DFT results

With PBEsol, we obtain for ZrW in Cmmm, #65 a D_calc of 12.72 g/cm^3, a mean nearest-neighbour distance of 2.850 Å, a unit-cell parameter a of 3.265 Å, a unit-cell parameter b of 4.706 Å, a c lattice constant of 4.673 Å and a mean distance d_avg of the 14 nearest atoms from the W site of 3.047 Å.
Calculations on rock-salt HfN in Fm-3m, #225 (+1.5% biaxial strain in the (001) plane, other dimensions held) with SevenNet-l3i5 (machine-learned potential) yield a strain energy E_s of 10.04 meV/atom and an average of the two in-plane principal stresses (tension taken as positive) of 8.889 GPa.
With PBE, we obtain for BaSr2O3 in P-3m1, #164 (P3m1 order with 33% unlike pairs) a calculated electronic band gap of 2.7 eV.
Measurements on NbTe2 (C2/m) find a volume of 26.20 Å³/atom (diffraction). Calculations on 1T-NbTe2 in P-3m1, #164 with PBE+D3(BJ) yield a volume of 25 Å³ per atom.
Experimentally, unstrained IrO2 (P42/mnm) has a volume of 10.68 Å³/atom (diffraction). With PET-OMAD-S (machine-learned potential), we obtain for IrO2 in P4_2/mnm, #136 (-1% uniaxial strain along [001]) a volume of 10 Å³ per atom.
Experiment gives Si0.5Ge0.5 (diamond-type random alloy, Fd-3m) a highest zone-centre phonon of 490 cm⁻¹ (film, 300 K, Raman scattering). With Tersoff (force field), we obtain for SiGe in P1, #1 (at 5 GPa) (remark: doubtful: it relaxed to a cell whose proportions differ from the given one's by over 8%; without LO-TO splitting) a top zone-centre optical mode of 573 cm⁻¹.
With PBEsol, we obtain for TaSiC2 in P3m1 (P3m1 order with 25% unlike pairs) (remark: doubtful: the average over energy may be far from the value at the Fermi level itself, and can even change the other way) an electronic density of states near the Fermi level (within about 0.4 eV) of 0.259 states/eV per atom.
Calculations on SrCdOsO4 in I4mm, #107 with PBEsol yield a D_calc of 8.190 g/cm^3, a mean nearest-neighbour distance of 2.066 Å, a unit-cell parameter a of 3.790 Å, a c lattice constant of 12.82 Å and a mean first-shell distance ⟨R⟩ for the Cd site of 2.225 Å.
With PET-OMAD-S (machine-learned potential), we obtain for Y3In5N8 in Cmm2, #35 (-1.2% biaxial strain in the (001) plane) a strain energy E_s of 3.990 meV/atom and an average of the two in-plane principal stresses (tension taken as positive) of -4.095 GPa.
With rev-vdW-DF2, we obtain for Hg5SeTe4 in I4/mmm, #139 (on the lattice of Pb5SeTe4) an electronic density of states near the Fermi level (within about 0.2 eV) of 0.841 states/eV per atom.
Measurements on VS (P63/mmc) find a volume of 14.21 Å³/atom (diffraction). Calculations on VS in Fm-3m, #225 with LDA (remark: not the ground state) yield a volume of 13 Å³ per atom.
Calculations on Ga8PAs6Sb in Pmm2, #25 (+2% biaxial strain in the (001) plane, other dimensions held) with PET-OMAD-S (machine-learned potential) yield a strain energy E_s of 7.803 meV/atom and an average of the two in-plane principal stresses (tension taken as positive) of 2.592 GPa.
With PBEsol, we obtain for TiNb4CN4 in C2/m, #12 (+2% uniaxial strain along [100]) an electronic density of states near the Fermi level (within about 0.2 eV) of 0.422 states/eV per atom, a strain energy E_s of 4.284 meV/atom and a σ_uniaxial (tensile > 0) of 6.601 GPa.
With WC, we obtain for Ti2NbMoN4 in P3m1 (remark: doubtful: it includes the strain energy of another functional's geometry) a ΔE_f of -1.3 eV/atom.
Calculations on Ta3W2C5 in C2/m (-4.5% biaxial strain in the (001) plane) with PBEsol yield an electronic density of states near the Fermi level (within about 0.2 eV) of 0.362 states/eV per atom, a strain energy E_s of 108.7 meV/atom and an average of the two in-plane principal stresses (tension taken as positive) of -36.80 GPa.
With PBE, we obtain for SrCa2F6 in I4/mmm, #139 (+2% biaxial strain in the (001) plane, other dimensions held) a strain energy E_s of 6.230 meV/atom and an average of the two in-plane principal stresses (tension taken as positive) of 3.221 GPa.
In the lab, Li2AuSn (F-43m) shows a volume of 16.68 Å³/atom (diffraction). With PET-OMat-S (machine-learned potential), we obtain for Li2AuSn in F-43m a volume of 17 Å³ per atom.
Calculations on WMoO6 in Pmm2, #25 (+1.5% biaxial strain in the (010) plane) with PBE yield a unit-cell parameter a of 3.848 Å, a unit-cell parameter b of 7.494 Å, a c lattice constant of 4.101 Å, a D_calc of 5.276 g/cm^3, a mean nearest-neighbour distance of 1.828 Å and a min. Mo–1NN distance of 1.713 Å.
With vdW-DF, we obtain for Ti2NbN3 in Pmmm, #47 (+1.5% shear strain between [001] and [010]) an electronic density of states near the Fermi level (within about 0.4 eV) of 0.452 states/eV per atom.
With PET-MAD-S 1.6 (machine-learned potential), we obtain for PF4Cl in P4/nmm, #129 a volume of 16 Å³ per atom.
Calculations on TaMoSe4 in P-6m2, #187 (+2.4% biaxial strain in the (0001) plane) with LDA yield a volume of 21 Å³ per atom.
With PBE, we obtain for Ge3Si5 in P3m1 (-1% biaxial strain in the (0001) plane) a calculated electronic band gap of 0.2 eV.
With PBEsol, we obtain for CeLaRu4 in F-43m, #216 a volume of 18 Å³ per atom.
Calculations on CaBrCl in P2/m, #10 (+2.4% biaxial strain in the (001) plane, other dimensions held) with PBE+D3(BJ) yield a CBM effective mass of 0.77 m₀.
With rev-vdW-DF2, we obtain for GeSiCSn in R3m a volume of 18 Å³ per atom.
Calculations on AlBN2 in Cm, #8 (-0.5% biaxial strain in the (001) plane) with r2SCAN+rVV10 yield a CBM effective mass of 0.76 m₀.
Calculations on BaSrFeBiSe6 in F-43m, #216 with PBE yield a unit-cell parameter a of 10.46 Å, a D_calc of 5.587 g/cm^3, a mean nearest-neighbour distance of 2.728 Å, a min. Bi–1NN distance of 2.792 Å and a first-shell Bi bond distance (max.) of 2.792 Å.
Calculations on a 2D sheet of HfSn3S8 with HSE06@PBE yield an E_vac − E_CBM of 5.5 eV.
Measurements on YMnO3 (hexagonal, P63cm) find a density of 5.14 g/cm³ (single crystal). Calculations on paraelectric hexagonal YMnO3 in P6_3/mmc, #194 with PBEsol yield a D_calc of 5.183 g/cm^3, a mean nearest-neighbour distance of 1.976 Å, a unit-cell parameter a of 3.564 Å, a c lattice constant of 11.17 Å and a mean distance d_avg of the 6 nearest atoms from the Y site of 2.262 Å.
With PBEsol, we obtain for In2BSbAs2 in Imm2, #44 (-2.25% biaxial strain in the (001) plane) a strain energy E_s of 8.501 meV/atom and an average of the two in-plane principal stresses (tension taken as positive) of -2.523 GPa.
With PBEsol, we obtain for RbSr2AsI2 in P-6m2 a lowest zone-centre optic mode frequency (negative when imaginary) of 42.29 cm⁻¹.
With PBE, we obtain for Ru2PtAgAl2 in P4mm a net magnetization of 0.3 Bohr magnetons per atom.